Computed values

Compound & Symmetry & System & expt. & Theory & Average volume per atom [Å^3/atom] \\
\hline
ordered Cd$_{0.75}$Hg$_{0.25}$S & #8 & - & - & Stillinger-Weber (force field) & 24.9 \\
WMo3S3Se5 & P3m1 & - & - & PET-OMAD-S+D3(BJ) (machine-learned potential) & 17.8 \\
In$_2$SbBi & #11 & +0.8% biaxial strain in the (001) plane & - & PET-OMAD-S (machine-learned potential) & 28.5 \\
bismuth antimonate (BiSbO$_4$) & #115 & at 12 GPa & BiSbO4 (C2/c) at ambient pressure: volume 12.86 Å³/atom (293 K, diffraction) & DFT-PBE & 12.2 \\
AgAu & #166 & started as R-3m & - & PET-OMAD-S (machine-learned potential) & 16.8 \\
PtPdNi2Si4 & Pm & +1.2% biaxial strain in the (001) plane & - & DFT-r2SCAN & 13.6 \\
ZnMg$_5$O$_6$ & #12 & +2% biaxial strain in the (001) plane & - & PET-MAD-S 1.6 (machine-learned potential) & 9.6 \\
HfTaFe4 & P63mc & - & - & PET-OMat-S (machine-learned potential) & 13.5 \\
B20 NiSi & P213 & -1.6% biaxial strain in the (001) plane & unstrained NiSi (Pnma): volume 12.15 Å³/atom (diffraction) & DFT (LDA) & 10.8 \\
alpha-cesium chloride & #221 & -0.5% biaxial strain in the (111) plane & unstrained CsCl (Pm-3m): volume 34.84 Å³/atom (diffraction) & SevenNet-0 (machine-learned potential) & 37.2 \\
ZnHgCdS$_3$ & #44 & - & - & DFT-PBEsol & 23.0 \\
Ba2Si & Pnma & - & - & PET-OMAD-S (machine-learned potential) & 36.2 \\